First-principles data

We ran MACE-MPA-0 (machine-learned potential) on tetragonal Hg2GeTe4 (I-42m) and found that its lowest optical phonon at the zone centre (negative if imaginary) is 34.86 cm⁻¹.
We ran GFN1-xTB (tight binding) on 2H-tungsten diselenide (remark: doubtful: it relaxed to a cell whose proportions differ from the given one's by over 8%) and found that its lowest optical phonon at the zone centre (negative if imaginary) is 23.71 cm⁻¹.
When triclinic magnesium pyrovanadate (Mg2V2O7) (P-1) (biaxial ε∥ = -2%, (010) plane) is calculated with r2SCAN, the lowest optical phonon at the zone centre (negative if imaginary) is 73.98 cm⁻¹, the mean electronic relative permittivity is 3.812 and the long-wavelength refractive index (mean over directions) is 1.953.
When Cd2Ge2P3Sb (C2) is calculated with PBEsol, the lowest optical phonon at the zone centre (negative if imaginary) is 48.59 cm⁻¹.
When tetragonal Mg2ScAg (P4mm) is calculated with PBEsol, the lowest optical phonon at the zone centre (negative if imaginary) is 124.7 cm⁻¹, the resistivity from phonons at 300 K (in the basal plane) is 16.02 μΩ cm, the resistivity from phonons at 300 K (along c) is 15.73 μΩ cm, the electron-phonon coupling constant λ is 0.267 and the electrons' mean free path at 300 K is 8.924 nm.
We ran r²SCAN+D3(BJ)-ATM on monoclinic Zn3SSeTe (Cm) and found that its lowest optical phonon at the zone centre (negative if imaginary) is 62.60 cm⁻¹, its mean electronic relative permittivity is 6.625 and its long-wavelength refractive index (mean over directions) is 2.574.
When ZnHgC4N4Se3S (P1) is calculated with PBEsol, the lowest optical phonon at the zone centre (negative if imaginary) is 36.56 cm⁻¹.
When orthorhombic Hf2NbTiN4 (Pmm2) is calculated with PBEsol, the lowest optical phonon at the zone centre (negative if imaginary) is 125.9 cm⁻¹.
When hexagonal Ti4GaC2P (P-6m2) is calculated with HSE06, the lowest optical phonon at the zone centre (negative if imaginary) is 109.3 cm⁻¹.
We ran r2SCAN on tetragonal Ni2AuCd (P4/mmm) and found that its lowest optical phonon at the zone centre (negative if imaginary) is 86.50 cm⁻¹.
We ran PBEsol on chalcopyrite CuAlS2 (I-42d) and found that its lowest optical phonon at the zone centre (negative if imaginary) is 81.56 cm⁻¹, its mean lattice thermal conductivity at 300 K is 7.738 W/(m K), its lattice thermal conductivity across the c axis at 300 K is 7.728 W/(m K), its lattice thermal conductivity along the c axis at 300 K is 7.757 W/(m K) and its mean lattice thermal conductivity at 300 K with a single isotope of each element is 7.768 W/(m K).
When monoclinic K2LaBiS4 (P2/m) is calculated with r2SCAN, the lowest optical phonon at the zone centre (negative if imaginary) is 20.08 cm⁻¹, the mean electronic relative permittivity is 5.432 and the long-wavelength refractive index (mean over directions) is 2.331.
When orthorhombic GaAl2N3 (Imm2) (in the ScAl2N3 lattice) is calculated with PBEsol, the lowest optical phonon at the zone centre (negative if imaginary) is 208.4 cm⁻¹, the mean electronic relative permittivity is 5.261 and the long-wavelength refractive index (mean over directions) is 2.294. Experiment gives GaAl2N3 (alloy, P63mc) a refractive index of 2.176 (film, in the basal plane, prism coupling at 632.8 nm).
We ran PBEsol on tetragonal Rb2BaMgSb2 (P-4m2) and found that its lowest optical phonon at the zone centre (negative if imaginary) is 39.01 cm⁻¹.
We ran r2SCAN on Ba2HfMnO6 (Fm-3m) (remark: not the ground state) and found that its lowest optical phonon at the zone centre (negative if imaginary) is 133.2 cm⁻¹.
We ran HSE06 on tetragonal Ba2RuRhSn2 (P-4m2) (in the Ba2RuRhGe2 lattice) (remark: doubtful: it relaxed to a cell whose proportions differ from the given one's by over 8%) and found that its lowest optical phonon at the zone centre (negative if imaginary) is 49.82 cm⁻¹.
When tetragonal KCuC2 (P4/mmm) is calculated with HSE06, the lowest optical phonon at the zone centre (negative if imaginary) is 64.91 cm⁻¹.
When rhombohedral Hf3S2SeTe3 (R3) (biaxial ε∥ = -1%, (0001) plane) is calculated with r²SCAN+D3(BJ), the lowest optical phonon at the zone centre (negative if imaginary) is 64.24 cm⁻¹.
We ran PBEsol on HfTi3Si2C6 (P3m1) (+1.5% biaxial strain in the (0001) plane) and found that its lowest optical phonon at the zone centre (negative if imaginary) is 43.01 cm⁻¹.
When tetragonal LaMnSi (P4/nmm) (in the LaMnGe lattice) is calculated with SevenNet-0 (machine-learned potential), the lowest optical phonon at the zone centre (negative if imaginary) is 52.10 cm⁻¹.
We ran AM05 on tetragonal LuRh2PtB (P4/mmm) and found that its lowest optical phonon at the zone centre (negative if imaginary) is 84.79 cm⁻¹.
We ran PET-OMAD-S (machine-learned potential) on hexagonal Mo2CSi (P6_3/mmc) and found that its lowest optical phonon at the zone centre (negative if imaginary) is 91.10 cm⁻¹.
When orthorhombic TiTaMo4 (Cmmm) is calculated with EAM (force field), the lowest optical phonon at the zone centre (negative if imaginary) is 119.3 cm⁻¹.
When rhombohedral CsRbSn2O3 (R-3m) (biaxial ε∥ = -1.6%, (10-10) plane) is calculated with PBEsol, the lowest optical phonon at the zone centre (negative if imaginary) is 41.10 cm⁻¹.